PBE run on corderoite (Hg3S2Cl2), under 2 GPa finished: lattice constant a = 8.985 Å, density = 6.746 g/cm³, mean distance to the nearest neighbour = 2.555 Å, shortest distance from S to its first shell of neighbours = 2.432 Å, longest distance from S to its first shell of neighbours = 2.432 Å, change in volume = -6.894 %; vs expt.: Hg3S2Cl2 (I213) at ambient pressure: a = 8.94 Å (Guinier powder X-ray diffraction); Hg3S2Cl2 (α (corderoite), body-centred cubic, I213) at ambient pressure: density = 6.895 g/cm³ (directly measured)
PBE run on α-GaAsO4 (P3_121), biaxial ε_∥ = -1.5%, (11-20) plane finished: lattice constant a = 5.074 Å, lattice constant c = 11.48 Å, density = 4.005 g/cm³, mean distance to the nearest neighbour = 1.739 Å, shortest distance from As to its first shell of neighbours = 1.714 Å, longest distance from As to its first shell of neighbours = 1.718 Å; vs expt.: unstrained GaAsO4 (P3121): a = 4.997, c = 11.386 Å (experimental value quoted from Cambon et al.); unstrained GaAsO4 (hexagonal, P3121): density = 4.2 g/cm³
LDA run on ordered Sn0.5Ge0.5S (Cm) finished: lattice constant a = 6.762 Å, lattice constant b = 3.874 Å, lattice constant c = 6.758 Å, density = 5.074 g/cm³, mean distance to the nearest neighbour = 2.631 Å, β of the conventional cell = 109.2 °
PBEsol run on WMo2Si6 (C222) finished: lattice constant a = 4.577 Å, lattice constant b = 7.922 Å, lattice constant c = 6.577 Å, density = 7.578 g/cm³, mean distance to the nearest neighbour = 2.551 Å, shortest distance from Si to its first shell of neighbours = 2.542 Å
PBEsol run on 6H-SiC (P6_3mc) finished: lattice constant a = 3.081 Å, lattice constant c = 15.12 Å, density = 3.216 g/cm³, mean distance to the nearest neighbour = 1.886 Å, shortest distance from Si to another atom = 1.885 Å; vs expt.: a = 3.08, c = 15.11 Å (α, hexagonal, 300 K), density = 3.218 g/cm³ (6H, 300 K, X-ray powder diffraction)
LDA run on β-quartz SiO2, biaxial ε_∥ = +1%, (11-20) plane finished: lattice constant a = 5.066 Å, lattice constant c = 5.585 Å, density = 2.437 g/cm³, mean distance to the nearest neighbour = 1.608 Å, shortest distance from Si to its first shell of neighbours = 1.606 Å, longest distance from Si to its first shell of neighbours = 1.609 Å; vs expt.: unstrained SiO2 (β-quartz, P6222): a = 4.999, c = 5.459 Å, density = 2.533 g/cm³
LDA run on FeSi-type RuSi (P213) finished: lattice constant a = 4.672 Å, density = 8.410 g/cm³, mean distance to the nearest neighbour = 2.371 Å; vs expt.: a = 4.73 Å (FeSi type (B20)), density = 8.25 g/cm³ (FeSi type)
PBEsol run on Hg4PbSiP4 (Amm2), under 1 GPa (remark: doubtful) finished: lattice constant a = 9.526 Å, lattice constant c = 14.80 Å
PBEsol run on MnFe2Ni3 (C2/m), biaxial ε_∥ = -1.5%, (100) plane finished: lattice constant a = 10.63 Å, lattice constant b = 3.445 Å, lattice constant c = 7.764 Å, density = 8.915 g/cm³, mean distance to the nearest neighbour = 2.438 Å, shortest distance from Fe to its first shell of neighbours = 2.422 Å
PBEsol run on AuCu3Sn4 (P2/m), biaxial ε_∥ = +1%, (001) plane finished: lattice constant a = 5.170 Å, lattice constant b = 4.230 Å, lattice constant c = 7.138 Å, density = 9.176 g/cm³, mean distance to the nearest neighbour = 2.627 Å, shortest distance from Au to its first shell of neighbours = 2.585 Å
PBEsol run on CdTiH3F3 (Pmmm), -1.2% [010] uniaxial strain finished: lattice constant a = 3.644 Å, lattice constant b = 3.774 Å, lattice constant c = 8.634 Å, density = 3.081 g/cm³, mean distance to the nearest neighbour = 1.840 Å, shortest distance from Cd to its first shell of neighbours = 1.822 Å
PBEsol run on B3PSb2 (P3m1), biaxial ε_∥ = +2%, (0001) plane finished: lattice constant a = 3.615 Å, lattice constant c = 8.652 Å, density = 5.204 g/cm³, mean distance to the nearest neighbour = 2.123 Å, shortest distance from B to its first shell of neighbours = 1.937 Å, longest distance from B to its first shell of neighbours = 2.282 Å
LDA run on InLiO (P4/mmm), biaxial ε_∥ = +1.6%, (110) plane finished: lattice constant a = 2.930 Å, lattice constant c = 4.494 Å, density = 5.932 g/cm³, mean distance to the nearest neighbour = 2.108 Å, shortest distance from Li to its first shell of neighbours = 2.038 Å, longest distance from Li to its first shell of neighbours = 2.106 Å
PBE run on Cu2Co2AsSb (P4mm), +1.5% [110] uniaxial strain finished: lattice constant a = 3.888 Å, lattice constant c = 5.821 Å, density = 8.334 g/cm³, mean distance to the nearest neighbour = 2.478 Å, shortest distance from Cu to its first shell of neighbours = 2.529 Å, longest distance from Cu to its first shell of neighbours = 2.781 Å
PBE run on ordered ZnS0.5Se0.5 (P6_3mc) finished: lattice constant a = 3.950 Å, lattice constant c = 12.95 Å, density = 4.591 g/cm³, mean distance to the nearest neighbour = 2.388 Å, shortest distance from S to its first shell of neighbours = 2.354 Å, longest distance from S to its first shell of neighbours = 2.396 Å
PBE run on WMoS4, sheet finished: lattice constant a = 3.186 Å, lattice constant b = 5.519 Å, mean distance to the nearest neighbour = 2.414 Å, height between the outermost atoms = 3.133 Å
PBE+D3(BJ) run on PdAs2 (I4/mmm), -1.2% biaxial strain in the (001) plane finished: lattice constant a = 2.953 Å, lattice constant c = 11.58 Å, density = 8.426 g/cm³, mean distance to the nearest neighbour = 2.704 Å, shortest distance from Pd to its first shell of neighbours = 2.704 Å, longest distance from Pd to its first shell of neighbours = 2.953 Å; vs expt.: unstrained PdAs2 (pyrite, Pa-3): density = 7.93 g/cm³ (single crystal, calculated from the measured unit cell)
PBEsol run on In3As2Sb (P3m1), +1.5% [11-20] uniaxial strain finished: lattice constant a = 4.406 Å, lattice constant c = 10.78 Å, density = 5.585 g/cm³, mean distance to the nearest neighbour = 2.666 Å, shortest distance from Sb to its first shell of neighbours = 2.768 Å, longest distance from Sb to its first shell of neighbours = 2.821 Å
PBE run on ordered Zr0.75Ti0.25Mn2 (P3m1) finished: lattice constant a = 4.872 Å, lattice constant c = 8.144 Å
PBEsol run on CrWN2 (Pmm2), +2% uniaxial strain along [010] finished: lattice constant a = 2.730 Å, lattice constant b = 2.829 Å, lattice constant c = 4.747 Å, density = 11.95 g/cm³, mean distance to the nearest neighbour = 2.095 Å, shortest distance from N to its first shell of neighbours = 2.091 Å
PBEsol run on BaSrTi2O6 (Fm-3m) finished: lattice constant a = 7.865 Å, density = 5.690 g/cm³, mean distance to the nearest neighbour = 2.129 Å, shortest distance from Ba to its first shell of neighbours = 2.781 Å, longest distance from Ba to its first shell of neighbours = 2.781 Å
PBE run on K2NiF4-type Cs2AgF4 (I4/mmm) finished: lattice constant a = 4.540 Å, lattice constant c = 14.82 Å, density = 4.891 g/cm³, mean distance to the nearest neighbour = 2.470 Å; vs expt.: a = 4.59, c = 14.213 Å (295 K, neutron powder diffraction)
PBEsol run on Zr4Al2CO (P-3m1) finished: lattice constant a = 3.246 Å, lattice constant c = 14.38 Å, density = 5.653 g/cm³, mean distance to the nearest neighbour = 2.438 Å
PBE run on LiSiNO (Pca2_1), -2.4% [010] uniaxial strain finished: lattice constant a = 5.258 Å, lattice constant b = 6.257 Å, lattice constant c = 4.805 Å, density = 2.732 g/cm³, mean distance to the nearest neighbour = 1.718 Å, shortest distance from N to its first shell of neighbours = 1.764 Å; vs expt.: LiSiNO (Pca21): a = 5.199, b = 6.389, c = 4.74 Å (on the paper's own axes)
PBEsol run on NaLi2F3 (P2_1/m) (remark: doubtful) finished: lattice constant a = 5.355 Å
PBEsol run on FePI (Pmn21), +2% uniaxial strain along [010] finished: lattice constant a = 3.517 Å, lattice constant c = 5.847 Å, density = 6.628 g/cm³, mean distance to the nearest neighbour = 2.355 Å, mean transverse strain = -0.467 %
LDA run on CuO (P4_2/mmc), biaxial ε_∥ = +1%, (001) plane finished: lattice constant a = 2.888 Å, lattice constant c = 5.018 Å, density = 6.310 g/cm³, mean distance to the nearest neighbour = 1.913 Å, shortest distance from Cu to its first shell of neighbours = 1.913 Å, longest distance from Cu to its first shell of neighbours = 1.913 Å; vs expt.: unstrained CuO (tenorite, C2/c): density = 6450 kg/m³
r²SCAN run on YLuSi2O7 (C2) finished: lattice constant a = 6.829 Å, lattice constant b = 8.915 Å, lattice constant c = 4.733 Å, density = 5.088 g/cm³, mean distance to the nearest neighbour = 1.737 Å
PBEsol run on TiMn2 (P63/mmc), -2% biaxial strain in the (0001) plane finished: lattice constant a = 4.579 Å, lattice constant c = 7.877 Å, density = 7.325 g/cm³, mean distance to the nearest neighbour = 2.407 Å, shortest distance from Ti to its first shell of neighbours = 2.691 Å, longest distance from Ti to its first shell of neighbours = 2.937 Å; vs expt.: unstrained TiMn2 (C14, P63/mmc): a = 4.835, c = 7.933 Å
PBEsol run on PtCu4 (Immm) finished: lattice constant a = 2.664 Å, lattice constant b = 3.521 Å, lattice constant c = 12.98 Å, density = 12.26 g/cm³, mean distance to the nearest neighbour = 2.511 Å
PBE run on WAg (Cmmm) finished: lattice constant a = 2.991 Å, lattice constant b = 4.506 Å, lattice constant c = 4.993 Å, density = 14.39 g/cm³, mean distance to the nearest neighbour = 2.704 Å
PBEsol run on ScTaO4 (Cmc2_1), under 12 GPa finished: lattice constant a = 3.692 Å, lattice constant b = 14.77 Å, lattice constant c = 5.031 Å, density = 7.020 g/cm³, mean distance to the nearest neighbour = 1.925 Å, shortest distance from O to its first shell of neighbours = 1.842 Å